DFT results

With PBE, we obtain for orthorhombic ordered SrHf0.5Ti0.5O3 (space group #38) a formation energy of -3.21 eV atom⁻¹.
With PBEsol, we obtain for Zr2NbN3 (space group P-3m1) a formation energy of -1.71 eV atom⁻¹.
Calculations on tetragonal C3Si (space group #115) with r²SCAN yield a formation energy of 0.38 eV atom⁻¹.
With PBE, we obtain for hexagonal V5CoSb3 (space group #193) a formation energy of 0.03 eV atom⁻¹.
With PBEsol, we obtain for cubic KNbO3 (potassium niobate) (space group #221) (remark: doubtful: it includes the strain energy of another functional's geometry) a formation energy of -2.60 eV atom⁻¹. In the lab, KNbO3 (orthorhombic perovskite, Amm2) shows a formation enthalpy of -1336 kJ/mol (powder, 298 K, oxide melt solution calorimetry with thermochemical cycle).
Calculations on hexagonal CaInAs (space group #194) with PBEsol yield a formation energy of -0.47 eV atom⁻¹.
With PBE+U, we obtain for tetragonal Sr5Cr2SbO10 (space group #139) a formation energy of -2.66 eV atom⁻¹.
With PBE, we obtain for Ta3Mo3N4 (space group P4mm) a formation energy of -0.74 eV atom⁻¹.